Calculated properties

Q: What does HSE06+D3 give for C10H5F5Fe (space group P21/m) (at 3 GPa)?
A: The lattice constant a is 6.435 Å, the lattice constant b is 9.621 Å, the density is 2.335 g/cm³, the mean distance to the nearest neighbour is 1.240 Å, the shortest distance from H to its first shell of neighbours is 1.075 Å and the longest distance from H to its first shell of neighbours is 1.076 Å.
Measurements on C10H5F5Fe (P21/m) find a = 6.632, b = 10.479, c = 7.011 Å (single crystal, 100 K, single-crystal X-ray diffraction, on the paper's own axes).